DFT results

We ran DFT-r2SCAN on BeSiSb2 (I-42d) and found that its V/N is 24.6 Å3/atom.
We ran DFT-r2SCAN on Ta2ReMn (Fm-3m) and found that its V/N is 15.3 Å3/atom.
We ran r²SCAN+rVV10 on zirconium nitride (ZrN) (P63/mmc) and found that its V/N is 12.0 Å3/atom. As measured, ZrN (Fm-3m) has a volume of 11.99 Å³/atom (diffraction).
We ran DFT-HSE06 on zinc phosphate (Zn3(PO4)2) (C2) and found that its V/N is 13.4 Å3/atom. In experiments on Zn3(PO4)2 (C2/c), the volume is 12.80 Å³/atom (diffraction).